Simulation summary

1. C9H6FeO8 (P-1), under 0.5 GPa: rVV10 volume per atom 11.0 Å³ per atom; vs experiment: C9H6FeO8 (P-1) at ambient pressure: volume = 11.81 Å³/atom (100 K, diffraction)
2. SnNi (C2/m): r2SCAN volume per atom 16.4 Å³ per atom; vs experiment: SnNi (P63/mmc): volume = 18.18 Å³/atom (diffraction)
3. In2Au6Ni (C2/m): PBEsol volume per atom 17.1 Å³ per atom
4. HfPd5 (Cmmm): PBEsol volume per atom 15.2 Å³ per atom
5. LaAg2AlPb (P4/mmm): r2SCAN volume per atom 23.9 Å³ per atom
6. C54 TiGe2 (Fddd), +1% axial strain in the [100] direction: r2SCAN+rVV10 volume per atom 15.8 Å³ per atom; vs experiment: unstrained TiGe2 (Fddd): volume = 15.97 Å³/atom (diffraction)
7. 1T-NbSe2 (P-3m1), +1.2% axial strain in the [11-20] direction: rVV10 volume per atom 22.8 Å³ per atom; vs experiment: unstrained NbSe2 (P-6m2): volume = 21.56 Å³/atom (diffraction)
8. CdLaCa (I4mm): rMS-RPBEl volume per atom 34.1 Å³ per atom
9. Hg2Zn5S7 (I-4m2): HSE06 volume per atom 21.5 Å³ per atom
10. SnSi4O9 (C2), under 1.5 GPa: HSE06 volume per atom 11.0 Å³ per atom
11. CuPd3Mg4 (Cmmm): PBEsol volume per atom 15.5 Å³ per atom
12. Ga4Al4As6BiSb (Pm): r2SCAN volume per atom 24.7 Å³ per atom
13. NbAs (I41md), -2.25% axial strain in the [110] direction: PET-OMat-S (machine-learned potential) volume per atom 17.7 Å³ per atom; vs experiment: unstrained NbAs (I41md): volume = 17.39 Å³/atom (diffraction)
14. Au3YbB2 (P6/mmm): MACE-MPA-0 (machine-learned potential) (remark: doubtful: it relaxed to a cell whose proportions differ from the given one's by over 8%) volume per atom 16.1 Å³ per atom
15. GaCdTiMg (Pmmm), biaxial ε_∥ = -1%, (010) plane: PBEsol volume per atom 17.2 Å³ per atom
16. LuSF (R-3m): r2SCAN+D3(BJ)-ATM volume per atom 18.1 Å³ per atom; vs experiment: volume = 18.72 Å³/atom (diffraction)
17. NbCs3O4 (Imm2): r2SCAN volume per atom 26.2 Å³ per atom
18. AgInO (Cmme), under 2.5 GPa: PBEsol volume per atom 17.0 Å³ per atom
19. Ga2AlP3 (Cm), Cm order with 39% unlike pairs: PBEsol+D3(BJ) volume per atom 20.1 Å³ per atom
20. AlIn4N4As (R3m), +1.2% axial strain in the [0001] direction: r2SCAN volume per atom 16.7 Å³ per atom
21. moganite (SiO2) (C2/c), -1.5% uniaxial strain along [100]: PBEsol volume per atom 12.9 Å³ per atom; vs experiment: unstrained SiO2 (C2/c): volume = 12.67 Å³/atom (298 K, diffraction)
22. Pt7Zr (Fm-3m): PBEsol volume per atom 15.5 Å³ per atom
23. Sb2Se2Te (R-3m): optB88-vdW volume per atom 29.5 Å³ per atom; vs experiment: Sb2Se2Te (R3m): volume = 28.79 Å³/atom (diffraction)
24. HgZnRu2Cr (Pmmn): PBEsol volume per atom 14.6 Å³ per atom